Calculations on Au5Si (P-62m) with SevenNet-l3i5 (machine-learned potential) (remark: doubtful: it relaxed to a cell whose proportions differ from the given one's by over 8%) yield an elastic constant C11 of 153.1 GPa, an elastic constant C12 of 153.8 GPa, an elastic constant C13 of 92.76 GPa, an elastic constant C33 of 111.2 GPa and an elastic constant C44 of -11.95 GPa.
Calculations on NaK2P (F-43m) with mTASK yield an electron effective mass of 0.37 m_e.
Calculations on ordered Cd0.25Zn0.75S (Amm2) (with the lattice vectors of MgZn3S4) with DD-r²SCANH yield a calculated smallest direct gap of 3.515 eV. Experiment gives Cd0.25Zn0.75S (alloy, P63mc) a band gap of 3.2 eV (film, optical absorption).
With DFT (PBEsol), we obtain for AlCaF6 (Fm-3m) a formation energy of -3.17 eV/atom.
With r2SCAN meta-GGA, we obtain for ScCdS2 (R-3m) (with the lattice vectors of MgScS2) a density of states within about 0.2 eV of the Fermi level of 0.616 states/eV per atom, a mean Fermi velocity of 2.837 10⁵ m/s, a Drude plasma energy (mean over directions) of 3.041 eV, a Drude plasma energy (in the basal plane) of 3.119 eV, a Drude plasma energy (along c) of 2.878 eV and a resistivity times mean free path, ρλ (mean over directions) of 17.20 10⁻¹⁶ Ω m².
Calculations on Hf2WN3 (Immm) with r2SCAN meta-GGA yield a volume of 11.1 Å³/atom.
Calculations on ordered KCuSe0.25S0.75 (Imm2) (biaxially strained by +2.4% in the (010) plane, cell otherwise fixed) with HSE06 hybrid DFT (remark: without LO-TO splitting) yield a highest zone-center phonon of 266 cm-1.
With DFT (PBEsol), we obtain for Mg4RbPAs2 (P4/mmm) an elastic constant C13 of 9.38 GPa, an elastic constant C33 of 42.10 GPa, an elastic constant C44 of 7.35 GPa, a Poisson's ratio (Hill average) of 0.254, a longitudinal speed of sound in a polycrystal of 4.154 km/s and a transverse speed of sound in a polycrystal of 2.387 km/s.
With DFT (PBEsol), we obtain for CuGePS (R3m) (with the lattice vectors of CuGePSe) a density of states within about 0.2 eV of the Fermi level of 0.107 states/eV per atom.
With N12, we obtain for ordered Zn0.2Hg0.8Se0.4Te0.6 (I-4m2) a volume of 31.6 Å³/atom.
Calculations on SnCdNaKS4 (I-4) with PET-OMAD-S (machine-learned potential) yield a formation energy of -0.83 eV/atom.
With DFT (PBEsol), we obtain for LiAlTe2 (P-3m1) a lowest optical phonon at the zone centre (negative if imaginary) of 95.10 cm⁻¹, a mean electronic relative permittivity of 11.12 and a long-wavelength refractive index (mean over directions) of 3.335.
With rVV10, we obtain for Sn3TiS6Te2 (P3m1) a density of states within about 0.4 eV of the Fermi level of 0.335 states/eV per atom, a shear modulus (Hill average) of 16.59 GPa, a Young's modulus (Hill average) of 42.98 GPa, an elastic constant C11 of 90.98 GPa, an elastic constant C12 of 35.87 GPa and an elastic constant C13 of 16.21 GPa.
Calculations on Ti4GaSnN2 (P-6m2) with rev-vdW-DF2 yield a density of states within about 0.2 eV of the Fermi level of 0.559 states/eV per atom.
With DFT (PBEsol), we obtain for Co2Cr (Fmmm) (remark: doubtful: it relaxed to a cell whose proportions differ from the given one's by over 8%) a volume of 10.3 Å³/atom.
Calculations on Mg2CaH6 (P4/mmm) with LAK yield a hole mass (harmonic mean over directions) of 0.644 m_e.